First-principles data

| crystal | space group | case | theory | remark | result | experimental value |
|---|---|---|---|---|---|---|
| Cu2VO5 | P21/c | - | r2SCAN+U+rVV10 | - | largest atomic magnetic moment 0.65 Bohr magnetons; volume magnetization μ0M 0.00 T; magnetic energy difference ΔE = E_other − EFM (lowest-energy other order) -7 meV per magnetic atom | - |
| PbZrO4 | Pnc2 | - | r²SCAN | - | computed bandgap 2.03 eV | - |
| (112)-oriented SmPtGa4 surface | Cmcm | - | r²SCAN | - | adsorption energy of intact CH4 (r²SCAN) -0.23 eV | - |
| Ca6Ag2Hg | Immm | - | r²SCAN | - | density 3.88 g/cc; energy relative to the most stable decomposition products 37 meV per atom; atomization energy per atom 2.35 eV atom⁻¹; Fermi-level density of states 0.75 per eV per atom | - |
| La24InTi7O48 | P1 | - | HSE06 | the magnetic order is undecided | largest atomic magnetic moment 0.59 Bohr magnetons; volume magnetization μ0M 0.01 T; magnetic energy difference ΔE = E_other − EFM (lowest-energy other order) -36 meV per magnetic atom | - |
| Cu2MgGeTe4 | I-42m | (112) surface | r2SCAN+rVV10 | may be polar | surface energy γ 0.51 J m⁻² | - |
| Fe3Al2B2 | Cmmm | non-spin-polarized | r²SCAN | - | volume per atom 9.5 A^3/atom | - |
| Pt11HfS24 | R-3 | - | rev-vdW-DF2 | - | formation enthalpy -0.49 eV atom⁻¹ | - |
| LiLuW2O8 | P2/c | - | HSE06 | - | computed bandgap 5.11 eV | - |
| orthorhombic SiAs2 | - | - | G0W0 with the Wannier-Mott model (from r2SCAN) | estimated for the indirect exciton, with the direct one at 1.79 eV, and with the binding by the Wannier-Mott model | computed G0W0+BSE optical gap 1.67 eV | - |
| YPt17O36 | P-3m1 | - | optB86b-vdW | - | magnetic moment 0.00 μB per atom | - |
| Ca3Ti2O7 | Cmc21 | - | HSE06 | - | computed bandgap 4.08 eV | band gap 3.94 eV (single crystal, 300 K, optical absorption) |
| YAs15O24 | Pm | - | r²SCAN | or more | maximum directional electron effective mass 50 mₑ; maximum eigenvalue of the hole effective-mass tensor 50 mₑ | - |
| AlN | F-43m | - | G0W0@r2SCAN | - | computed minimum direct gap minus fundamental gap from G0W0, excluding exciton binding 0.95 eV | - |
| Ba3PtZn2 | Pnma | - | r²SCAN | - | volume per atom 33.9 A^3/atom | - |
| MgSnP2 | I-42d | - | r2SCAN+rVV10 | - | minimum swap energy ΔE_swap over pairs of unlike atoms 0.94 eV | - |
| EuH2 | Pnma | (100) surface | RPBE | - | RPBE-calculated hydrogen adsorption energy ΔE_H* -0.15 eV | - |
| Ba3Y2O6 | I4/mmm | - | derived from HSE06, and from the study of self-trapping (r2SCAN, with the carrier's self-interaction removed) | - | computed band gap Eg less the depth of the STH state 2.59 eV | - |
| TmAgTe2 | P3m1 | - | r2SCAN+rVV10 | - | volume per atom 30.6 A^3/atom | - |
| Ba2NiScAsO3 | P4/nmm | - | r²SCAN | - | magnetic moment 0.00 μB per atom | - |
| Ag2MgSnS4 | Pc | - | r2SCAN+rVV10 | - | computed smallest direct gap 1.38 eV | - |
| double perovskite Sr2CuTeO6 | - | - | r2SCAN+U+rVV10 | - | bulk modulus K 140 GPa | - |
| BaGaBi2 | I4/mmm | - | r2SCAN+rVV10 | - | bulk modulus K 32 GPa | - |
| (100)-oriented spinel ZnGa2O4 surface | - | - | HSE06, as a correction to r2SCAN+rVV10 | - | IP_HSE06 7.54 eV; electron affinity χ calculated with HSE06 3.13 eV | - |